DFT results

Ge2I6Mn (space group C2/m) by HISS → maximum local spin moment 4.734 Bohr magnetons
cubic GaN by r2SCAN+D3(BJ) → mean atomic volume 11.6 Å³/atom [experiment: GaN (P63mc): volume = 11.52 Å³/atom (diffraction)]